ordered In0.75Ga0.25Se in P3m1, no. 156 was studied in PBE+D3(BJ), where its effective mass of electrons equals 0.07 m_e.
Within DFT (LDA), AlAsBN in P3m1, no. 156 (in the AlBNP lattice) is found to have a near-Fermi-level density of states (DOS, window half-width ≈ 0.2 eV) of 0.167 states/eV per atom.
Within PET-OMAD-S (machine-learned potential), a sheet of MoSeTe (remark: without LO-TO splitting) is found to have a highest phonon wavenumber at q = 0 (without LO–TO splitting) of 326 1/cm.
AlGa2N3 in P3m1, no. 156 (-1% axial strain in the [11-20] direction) was studied in PET-OMat-S (machine-learned potential), where its E_strained − E_unstrained equals 1.024 meV atom⁻¹ and its σ_uniaxial (tensile > 0) equals -2.975 GPa.
CoIn in Pm-3m, no. 221 was studied in DFT-PBEsol, where its near-Fermi-level density of states (DOS, window half-width ≈ 0.2 eV) equals 0.673 states/eV per atom, its mean carrier speed at the Fermi energy equals 3.694 10⁵ m/s, its spin polarisation near the Fermi level equals 31.73 %, its Hill shear modulus equals 55.14 GPa, its Young's modulus (Voigt–Reuss–Hill average) equals 147.4 GPa and its single-crystal elastic constant C11 equals 183.9 GPa.
Within PET-OMat-S (machine-learned potential), Mo5N6Ru in P-3m1, no. 164 (remark: without LO-TO splitting) is found to have a highest phonon wavenumber at q = 0 (without LO–TO splitting) of 534 1/cm.
Ti2CdPb in Pmmm (+1.5% biaxial strain in the (001) plane, other dimensions held) was studied in DFT-PBEsol, where its computed band gap equals 0.00 eV.
Cd3HgMg2Te6 in Cm, no. 8 was studied in DFT-PBE, where its effective mass of electrons equals 0.08 m_e.
Cu2NiZn in P4/mmm, no. 123 (-1.5% axial strain in the [001] direction) was studied in DFT-PBEsol, where its volume equals 11.4 Å³ per atom. In experiments on unstrained Cu2NiZn (P4/mmm), the volume is 12.01 Å³/atom (diffraction).
AlGa2LuS6 in R3, no. 146 was studied in HSE06@PBE, where its computed band gap equals 2.01 eV.
Within PET-OMat-S (machine-learned potential), NiPd2PtSi4 in Pm, no. 6 (remark: without LO-TO splitting) is found to have a highest phonon wavenumber at q = 0 (without LO–TO splitting) of 395 1/cm.
Within PET-MAD-S 1.6 (machine-learned potential), GeSi3O8 in C2/m (+2% biaxial strain in the (100) plane) is found to have a volume of 8.3 Å³ per atom.
Within DFT-PBEsol, Rb2CrF6 in Fm-3m (+3% biaxial strain in the (001) plane) (remark: doubtful: the average over energy may be far from the value at the Fermi level itself, and can even change the other way) is found to have a near-Fermi-level density of states (DOS, window half-width ≈ 0.2 eV) of 0.825 states/eV per atom.
ordered CsCl0.75Br0.25 in Pmmm, no. 47 was studied in MACE-MPA-0 (machine-learned potential), where its bulk elastic modulus equals 15 GPa.
ordered Mg0.25Zn0.75O in P3m1, no. 156 was studied in DFT-PBEsol, where its ΔEf equals -1.76 eV atom⁻¹.
Within DFT-PBEsol, Nb2AsP3 in Cm (-2.25% uniaxial strain along [001], other dimensions held) is found to have a computed band gap of 0.00 eV.
Within PBE0@PBE, GaAl5As6 in Pmm2 (-1% uniaxial strain along [010]) is found to have a computed minimum direct band gap of 2.745 eV.
trimagnesium diphosphide in Pn-3m, no. 224 (biaxially strained by +0.75% in the (111) plane) was studied in DFT-PBEsol, where its computed minimum direct band gap equals 1.055 eV. As measured, unstrained Mg3P2 (Ia-3) has a band gap of 1.6 eV (approximate value).
Within DFT (LDA), AuMg5 in R32, no. 155 is found to have a volume of 19.1 Å³ per atom.
Cu2S in R-3m was studied in DFT-HSE06, where its computed band gap equals 1.87 eV. Experiment gives Cu2S (phase not stated) a band gap of 1.21 eV.
A 2D sheet of Sb2Se2Te (biaxial strain ε∥ = +0.75%) was studied in HSE06+D3(BJ) (remark: doubtful: it includes the strain energy of another functional's geometry), where its E_strained − E_unstrained equals 3.846 meV atom⁻¹.
IrPdPt2Si4 in Pm, no. 6 (+2% (001) biaxial strain, out-of-plane dimension fixed) was studied in DFT-r2SCAN (remark: doubtful), where its E_strained − E_unstrained equals 15.32 meV atom⁻¹.
C2SiV in P-4m2, no. 115 was studied in rVV10 (remark: doubtful), where its spin polarisation near the Fermi level equals 21.47 %.
Within PBE+U, Li2NiP2O7 in Imma is found to have a computed minimum direct band gap of 1.945 eV.
Within MACE-MPA-0 (machine-learned potential), IrPtW2 in Pmm2, no. 25 is found to have a volume of 15.2 Å³ per atom.
Within DFT-PBE, CoFe2Pd in P4/mmm, no. 123 (biaxially strained by -1.5% in the (001) plane) is found to have a near-Fermi-level density of states (DOS, window half-width ≈ 0.2 eV) of 0.821 states/eV per atom, a mean carrier speed at the Fermi energy of 3.183 10⁵ m/s, a spin polarisation near the Fermi level of -62.46 % and a maximum site-projected spin moment of 2.800 μ_B.
Within DFT-r2SCAN, SSeZr in P3m1, no. 156 is found to have a computed minimum direct band gap of 1.514 eV.
Within DFT-PBEsol, ordered In0.75Ga0.25P in P-43m, no. 215 (-3% [111] uniaxial strain, lateral dimensions fixed) is found to have an E_strained − E_unstrained of 9.460 meV atom⁻¹ and a σ_uniaxial (tensile > 0) of -4.200 GPa.
Within DFT-PBEsol, a 2D sheet of ordered WTe1.5S0.5 (biaxial strain ε∥ = +3%) (remark: doubtful) is found to have a conduction band minimum below the vacuum level of 4.26 eV.
sulvanite Cu3NbTe4 was studied in MACE-MPA-0+D3(BJ) (machine-learned potential), where its volume equals 25.2 Å³ per atom.
A 2D sheet of ordered GeTe0.75Se0.25 was studied in HSEsol, where its computed band gap equals 1.27 eV.
WZrTe4 in P-6m2 was studied in rev-vdW-DF2, where its ΔEf equals -0.37 eV atom⁻¹.